compound & symmetry & system & observed & method & remark & result \\
\hline
manganese niobium oxide MnNbO4 & No. 65 & - & - & PET-OMat-S (machine-learned potential) & not the ground state & mean atomic volume 12.0 A^3/atom \\
In2Al5 intermetallic & No. 166 & uniaxially strained by +2.4% along [11-20] & - & PET-OMAD-S (machine-learned potential) & - & mean atomic volume 19.1 A^3/atom \\
lautite (AsCuS) & No. 62 & (010) in-plane biaxial strain of -0.5% & unstrained AsCuS (Pnma): volume 19.37 Å³/atom (diffraction) & PBE & - & mean atomic volume 20.0 A^3/atom \\
Sn2SSe2Te & P3m1 & -1% biaxial strain in the (0001) plane & - & PBE+D3(BJ) & - & a 3.816 Å; unit-cell parameter c 12.13 Å; ρ_calc 6.027 g/cm³; average nearest-neighbor distance 2.729 Å; min. S–1NN distance 2.632 Å; longest center-to-vertex distance in the S coordination polyhedron 2.632 Å \\
HgOSeZn & No. 156 & - & - & PBEsol & - & a 3.577 Å; unit-cell parameter c 6.790 Å; ρ_calc 7.966 g/cm³; average nearest-neighbor distance 2.234 Å \\
CNZr2 & No. 164 & - & - & r²SCAN & - & DOS near EF (about ±0.2 eV) 0.300 states/eV per atom; mean magnitude of the group velocity on the Fermi surface 5.352 10⁵ m/s \\
STaTe & No. 187 & - & - & LDA & - & DOS near EF (about ±0.2 eV) 1.105 states/eV per atom \\
CoFe intermetallic & No. 156 & - & CoFe (Pm-3m): ordered moment 2.9 μB (for Fe) & PBE & - & DOS near EF (about ±0.2 eV) 1.284 states/eV per atom; spin polarization P close to the Fermi level -8.63 %; maximum site-projected spin moment 2.332 μB \\
ordered HfGe0.5Si0.5O4 & No. 82 & - & - & r²SCAN & - & ρ_calc 8.147 g/cm³; average nearest-neighbor distance 1.781 Å; a 4.780 Å; unit-cell parameter c 10.45 Å \\
IrCu intermetallic & No. 187 & - & - & MACE-MPA-0 (machine-learned potential) & - & mean atomic volume 13.4 A^3/atom \\
Dy3Fe4Ni9B2 & P6/mmm & - & - & PBE & - & a 4.993 Å; unit-cell parameter c 10.89 Å \\
AlAs3Ga5P3 & No. 6 & +3.6% biaxial strain parallel to (010), zero out-of-plane strain & - & LDA & - & calculated band-gap energy 0.20 eV \\